[DFT (LDA)] HfNbF6 (P4/mmm), ordering with P4/mmm symmetry, 33% of pairs unlike (remark: doubtful: it includes the strain energy of another functional's geometry): energy difference ΔE with respect to the Fm-3m ordered configuration = -4.234 meV/atom
[DFT-PBEsol] MoAg2 (Immm): wavenumber of the lowest-lying optical phonon at the Brillouin zone centre (negative if imaginary) = 89.99 cm^-1
[DFT-PBEsol] As2O2Se (I4/mmm): wavenumber of the lowest-lying optical phonon at the Brillouin zone centre (negative if imaginary) = -185.1 cm^-1
[DFT (LDA)] CsKTeSe (P3m1): average electron effective mass = 0.24 mₑ
[DFT-r2SCAN] Mn2Hg2SeTe3 (Cm): magnetic moment = 1.25 Bohr magnetons per atom
[SevenNet-0 (machine-learned potential)] Ag8CuSn3 (P3m1): average volume per atom = 20.1 Å3/atom
[DD-RSH-CAM] CBr2Se4 (Pna21), at 0.5 GPa: calculated electronic band gap = 2.46 eV
[DFT-HSE06] Mg2Si (Pnma), -0.8% uniaxial strain along [001]: D(E) averaged from about 0.4 eV below to about 0.4 eV above EF = 0.126 states/eV per atom
[PET-OMAD-S (machine-learned potential)] SrPtSbAs (Cm): compression modulus = 73 GPa
[r²SCAN+rVV10] Mn2FePt9 (P-3m1): enthalpy of formation = -0.45 eV atom⁻¹
[DFT-HSE06] Cs5LiSbAs (R3m): average electron effective mass = 0.20 mₑ
[HISS] scandium dioxide (ScO2) (C2/m): calculated electronic band gap = 6.15 eV
[rev-vdW-DF2] ZrSnS3Se (Cm): average volume per atom = 23.8 Å3/atom
[DFT-PBEsol] ordered Hf0.5Ti2.5Sn2 (P4/m): average volume per atom = 19.3 Å3/atom
[DFT-HSE06] Li2TlICl2 (I-42m): calculated minimum direct band gap = 4.080 eV, harmonic average of the effective mass of holes over crystal directions = 1.143 mₑ
[DFT-PBEsol] Hf2GeSiO8 (I-4), +1.5% (001) biaxial strain: energy relative to the unstrained structure = 6.640 meV/atom, ⟨σ∥⟩ (tension positive) = 7.328 GPa
[DFT-PBEsol] Nb8Au (I4/mmm), +1% biaxial strain in the (001) plane: D(E) averaged from about 0.2 eV below to about 0.2 eV above EF = 0.860 states/eV per atom, energy relative to the unstrained structure = 2.933 meV/atom, ⟨σ∥⟩ (tension positive) = 2.672 GPa
[DFT-PBEsol] manganese tetraboride (MnB4) (Immm), uud state: magnetic moment = 0.03 Bohr magnetons per atom
[DFT-HSE06] Ba2CaRuSe6 (I4/m), -2.4% (001) biaxial strain: magnetic moment = 0.00 Bohr magnetons per atom
[r²SCAN-L] CrCo (Pm-3m) (remark: doubtful): D(E) averaged from about 0.4 eV below to about 0.4 eV above EF = 0.840 states/eV per atom, spin polarisation in the vicinity of the Fermi level = 77.79 %, maximum atom-resolved spin moment = 1.853 Bohr magnetons
[DFT-PBEsol] Rh3Co2 (Cmmm): enthalpy of formation = 0.09 eV atom⁻¹
[rev-vdW-DF2] GaSBr (Amm2): average electron effective mass = 0.27 mₑ
[DFT-r2SCAN] CdS (R3m): average volume per atom = 25.5 Å3/atom; vs experiment: CdS (F-43m): volume 24.81 Å³/atom (diffraction)
[HSE12s] TiNi6Ga (P4/mmm): D(E) averaged from about 0.2 eV below to about 0.2 eV above EF = 0.447 states/eV per atom